Calculations on CdI2-type ferrous bromide with PBE yield an electronic density of states near the Fermi level (within about 0.2 eV) of 0.878 states/eV per atom, a mean Fermi speed of 1.380 10⁵ m/s, a DOS spin polarization near EF of -100 % and a maximum spin magnetic moment on a single atom of 3.489 Bohr magnetons. Experimentally, it has an ordered moment of 4.4 μB (CdI2-type, for Fe).

Calculations on a 2D sheet of TiSeTe (at the lattice parameters of MoSeTe) with PBE (remark: doubtful) yield a work function Φ of 4.78 eV.